Within DFT-PBEsol, rocksalt ZrN (Fm$\bar{3}$m, #225) is found to have an e-ph-limited resistivity at 300 K, minimised over current direction of 10.88 μΩ-cm, a resistivity anisotropy ρ$_{max}$/ρ$_{min}$ of 1.00, a ρ$_{ph}$(77 K) from Ziman's resistivity formula of 0.91 μΩ-cm, a phonon-limited TCR at 300 K of 0.436 % per K, a τ$_{Drude}$(300 K) of 5.7 fs and an unscreened plasma energy ħω_p calculated with the PBEsol functional of 8.91 eV. In the lab, ZrN (Fm-3m) shows a plasma energy of 7.66 eV (film, 295 K, Drude-Lorentz fit to published optical spectra).